- V8W5 (R-3m): r2SCAN+SOC DOS within ~0.4 eV of EF 0.829 states/eV per atom
- Sc4NS (#12), P-on-S substitution, 1 in 6: HISS DOS within ~0.4 eV of EF 0.426 states/eV per atom
- Ca3ZrPd4(110) slab (#123), 9.6 Å film: DFT-HSE06 workfunction 3.15 eV
- Ti3AgCu4 (#25), Au-on-Ag substitution, 1 in 4: DFT-r2SCAN length of lattice vector a 2.653 Å, b lattice parameter 8.967 Å, c-axis length 4.742 Å, average distance from the impurity site to the 12 nearest atoms 2.726 Å, volume change per atom 0.048 %
- CsH (#194): PET-OMAD-S+D3(BJ) (machine-learned potential) volume per atom 27.1 Å³/atom [expt.: CsH (Fm-3m): volume 32.40 Å³/atom (diffraction)]
- Ag2TeI4(100) slab (#87), 12.0 Å film: DFT (LDA) electron affinity χ 5.23 eV
- Cs4Li4Se3S (#8): PET-MAD-S 1.6 (machine-learned potential) (remark: doubtful: the cell and its end members may not have kept one structure) energy of mixing ΔE_mix (reference states: CsLiSe and CsLiS, both in space group Cmcm) 0.764 meV atom⁻¹
- WMo3P6SbAs (Cm): DFT-HSE06 formation energy per atom -0.43 eV/atom
- K2LiInAs2(110) slab (#64), 9.9 Å film: HSE12s computed band gap 1.28 eV
- Ge7Si9 (#8), P-on-Si substitution (site 7 of 9), 3.7% P: DFT-r2SCAN average distance from the impurity site to the 4 nearest atoms 2.397 Å, volume change per atom -0.262 %
- Ti2Rh (I4/mmm), (001) surface, 14.5 Å film: DFT-r2SCAN surface energy per unit area 2.83 J m⁻²
- CdSiP2 (I-42d), Pd substituting for Cd, 1 in 10: DD-r2SCANH computed maximum bandgap in the neighbourhood of the Fermi energy 1.006 eV, computed electronic gap between occupied and empty levels 1.006 eV [expt.: undoped CdSiP2 (chalcopyrite, I-42d): band gap 2.2 eV (298 K)]
- Sc2HfGe2(100) slab (#127), 7.1 Å film: DFT-HSE06 DOS within ~0.2 eV of EF 0.880 states/eV per atom
- Mg3Cd3Zn2S8 (#81), neutral Zn vacancy (site 2 of 2), 32-atom cell: DD-r2SCANH (remark: doubtful: the cell, or its vacuum, may be too small for this result) computed maximum bandgap in the neighbourhood of the Fermi energy 1.776 eV, computed electronic gap between occupied and empty levels 1.776 eV
- Nb2Ru (P-3m1), (10-10) surface, 15.6 Å film: DFT-HSE06 (remark: doubtful: it includes the strain energy of another functional's geometry) surface energy per unit area 2.87 J m⁻²
- MgS2O7 (P-1), Sb substituting for Mg (site 1 of 2), 16.7% Sb: DFT-PBEsol total magnetic moment per cell 1 μ_B, largest atomic spin magnetic moment 0.282 μ_B
- Pd5Cu4 (#139): DFT-r2SCAN length of lattice vector a 8.116 Å, c-axis length 3.692 Å, theoretical density 10.74 g/cm³, ⟨dNN⟩ 2.635 Å, minimum interatomic distance 2.633 Å
- D019 Ti3Sn (#194), Na-on-Sn substitution, 1 in 6: r2SCAN+SOC DOS within ~0.4 eV of EF 1.074 states/eV per atom
- HfZr4BN4 (#8): SCAN+rVV10 DOS within ~0.4 eV of EF 0.260 states/eV per atom
- SnGe (#51): DFT (LDA) formation energy per atom 0.07 eV/atom
- Sr2CaSe3 (#63): DFT-r2SCAN volume per atom 29.6 Å³/atom
- antiperovskite Ni3ZnC, Al-on-Zn substitution, 1 in 8: DFT (LDA) (remark: doubtful: it includes the strain energy of another functional's geometry) ΔE_sub -0.90 eV
- NiAu2Ga2 (#156): DFT-r2SCAN length of lattice vector a 4.252 Å, c-axis length 5.305 Å, theoretical density 11.84 g/cm³, ⟨dNN⟩ 2.475 Å, mean separation ⟨d⟩ between nickel and its 8 closest neighbors 2.570 Å
- Pd2Sn (#189), neutral Sn vacancy (9-fold site), 27-atom cell: rev-vdW-DF2 DOS within ~0.4 eV of EF 0.416 states/eV per atom
- MgZnS2 (#31), Cd-on-Zn substitution, 1 in 16: TM computed maximum bandgap in the neighbourhood of the Fermi energy 2.821 eV, computed electronic gap between occupied and empty levels 2.821 eV
- MgCd4SeTe4(010) slab (#8), 4.5 Å film: DFT-HSE06 surface energy per unit area 0.22 J m⁻²
- BaN3Cl (#11), neutral N vacancy (2-fold site), 30-atom cell: DFT-PBEsol (remark: doubtful: the result may have an error that comes from the set-up or the analysis) largest atomic spin magnetic moment 0.150 μ_B
- AgGeTaO5 (#15), neutral interstitial H, 32-atom cell, from the pure elements: r2SCAN+rVV10 formation energy E_f 1.53 eV
- MnPdNiGa(100) slab (#119), 5.7 Å film: DFT-HSE06 computed band gap 0.00 eV
- VAgAl2(110) slab (#123), 7.8 Å film: DFT-PBEsol DOS within ~0.2 eV of EF 0.607 states/eV per atom
- WCrFeAl (#216): BEEF-vdW DOS within ~0.4 eV of EF 0.922 states/eV per atom, near-EF spin polarization -51.53 %, largest atomic spin magnetic moment 0.700 μ_B
- Sc6Ru5Sn (#71): DFT-PBEsol DOS within ~0.4 eV of EF 0.435 states/eV per atom, modulus of rigidity (Hill average) 62.39 GPa, Young's modulus (Voigt–Reuss–Hill average) 163.5 GPa, Poisson's ratio from the Hill-averaged bulk and shear moduli 0.310, longitudinal sound velocity vl (polycrystalline) 5.533 km s⁻¹, transverse elastic wave velocity in the polycrystal 2.902 km s⁻¹